## C2 Hf1 Ta1 (space group R-3m), on the lattice of TaNbC2
DFT-PBEsol results
density of states within about 0.2 eV of the Fermi energy: 0.262 states/eV per atom
average Fermi velocity: 7.743 10⁵ m/s
Drude ħω_p (rms average over x, y and z): 6.477 eV
basal-plane Drude plasma energy ħω_p: 6.342 eV
intraband plasma frequency ω_p (E ∥ c): 6.738 eV
(ρλ)_avg over directions: 9.685 10⁻¹⁶ Ω m²

## Te4 V3 (space group C2/m)
DFT-PBEsol results
density of states within about 0.2 eV of the Fermi energy: 0.746 states/eV per atom
spin polarization around the Fermi energy: 11.50 %
largest atomic spin magnetic moment: 1.617 μ_B

## diamond cubic Sn, -1.6% uniaxial strain along [001]
DFT-PBEsol results
density of states within about 0.2 eV of the Fermi energy: 0.065 states/eV per atom
strain energy: 1.267 meV/atom
stress along the uniaxial loading direction (positive for tension): -0.637 GPa

## TiH2 (space group I4/mmm), on the lattice of ZrH2
DFT-PBE results
density of states within about 0.2 eV of the Fermi energy: 0.437 states/eV per atom
average Fermi velocity: 2.216 10⁵ m/s
Drude ħω_p (rms average over x, y and z): 2.592 eV
basal-plane Drude plasma energy ħω_p: 2.523 eV
intraband plasma frequency ω_p (E ∥ c): 2.726 eV
(ρλ)_avg over directions: 20.76 10⁻¹⁶ Ω m²

## Au1 Pb4 (space group Ccce), +5.4% shear strain between [100] and [001]
DFT-PBEsol results
density of states within about 0.2 eV of the Fermi energy: 0.493 states/eV per atom
τ_shear: 0.882 GPa

## Al1 Hf1 Lu1 Nb1 (space group Pmm2)
LAK results
density of states within about 0.2 eV of the Fermi energy: 1.074 states/eV per atom
average Fermi velocity: 2.647 10⁵ m/s

## Hf1 N2 Zr1 (space group P-6m2), -3% biaxial strain in the (11-20) plane
DFT-PBE results
density of states within about 0.2 eV of the Fermi energy: 0.233 states/eV per atom
average in-plane stress (tensile positive): -18.65 GPa

## CaFeO2 (space group P4/mmm)
LAK results
density of states within about 0.2 eV of the Fermi energy: 0.256 states/eV per atom
average Fermi velocity: 4.054 10⁵ m/s
spin polarization around the Fermi energy: -62.75 %
largest atomic spin magnetic moment: 3.428 μ_B

## Co1 Cu2 Ni1 (space group Pmm2), +1.5% uniaxial strain along [001], other dimensions held
DFT-PBEsol results
density of states within about 0.2 eV of the Fermi energy: 1.082 states/eV per atom
average Fermi velocity: 2.437 10⁵ m/s
spin polarization around the Fermi energy: -63.32 %
largest atomic spin magnetic moment: 1.679 μ_B

## α-MoSi2, -0.8% uniaxial strain along [110]
rSCAN results
density of states within about 0.2 eV of the Fermi energy: 0.073 states/eV per atom

## γ''-FeN, +0.8% uniaxial strain along [110]
optB88-vdW results
density of states within about 0.2 eV of the Fermi energy: 0.622 states/eV per atom
average Fermi velocity: 3.748 10⁵ m/s
strain energy: 0.441 meV/atom
stress along the uniaxial loading direction (positive for tension): 1.864 GPa

## Ge2 Ti1 Zr1 (space group Amm2)
revTPSS results
density of states within about 0.2 eV of the Fermi energy: 0.408 states/eV per atom

## Na6ZnSn2 (space group C2/m), -2.4% biaxial strain in the (010) plane, other dimensions held
DFT (LDA) results
density of states within about 0.2 eV of the Fermi energy: 0.094 states/eV per atom
strain energy: 4.963 meV/atom
average in-plane stress (tensile positive): -1.401 GPa

## C2 Nb1 Ta1 (space group P4/mmm)
DFT-PBEsol results
density of states within about 0.2 eV of the Fermi energy: 0.329 states/eV per atom
average Fermi velocity: 8.750 10⁵ m/s
Voigt–Reuss–Hill shear modulus: 226.6 GPa
modulus of elasticity (Hill average): 554.2 GPa
elastic constant C11: 623.1 GPa
elastic constant C12: 243.3 GPa

## Al1 Os2 Ta1 (space group Fm-3m)
DFT (LDA) results
density of states within about 0.2 eV of the Fermi energy: 0.058 states/eV per atom

## Pd2MnPt3Ni2 (space group Cmmm)
DFT-r2SCAN results
density of states within about 0.2 eV of the Fermi energy: 1.122 states/eV per atom
spin polarization around the Fermi energy: -34.40 %
largest atomic spin magnetic moment: 3.889 μ_B

## Ni1 Sb1 Te4 (space group P2/m), -1.6% biaxial strain in the (010) plane
SCAN results
density of states within about 0.2 eV of the Fermi energy: 0.573 states/eV per atom

## cubic LaFeO3 (space group Pm-3m), at 2 GPa
revPBE results
density of states within about 0.2 eV of the Fermi energy: 0.452 states/eV per atom
spin polarization around the Fermi energy: -52.62 %
largest atomic spin magnetic moment: 2.595 μ_B
expt.: LaFeO3 (orthorhombic perovskite, Pnma) at ambient pressure: ordered moment = 4.6 μB (for Fe)

## S1 Te1 Ti1, two-dimensional (2D) nanosheet
DFT-r2SCAN results
density of states within about 0.2 eV of the Fermi energy: 0.283 states/eV per atom

## Ag1 Cu3 Ni2 Sn2 (space group R3m)
DFT-PBEsol results
density of states within about 0.2 eV of the Fermi energy: 0.402 states/eV per atom

## ScHfCu2 (space group P4/mmm)
DFT (LDA) results
density of states within about 0.2 eV of the Fermi energy: 1.064 states/eV per atom

## Fe3 Pb4 Ru1 (space group R3), on the lattice of RuFe3Sn4
TPSS results
density of states within about 0.2 eV of the Fermi energy: 0.810 states/eV per atom
spin polarization around the Fermi energy: -53.94 %
largest atomic spin magnetic moment: 1.809 μ_B

## Ba1 Ca1 Cr2 O6 (space group P4/mmm), spins alternating (001) planes
DFT-PBE results
density of states within about 0.2 eV of the Fermi energy: 0.556 states/eV per atom
largest atomic spin magnetic moment: 1.641 μ_B

## C1 Hf1 N4 Ti4 (space group R3m)
AM05 results
density of states within about 0.2 eV of the Fermi energy: 0.359 states/eV per atom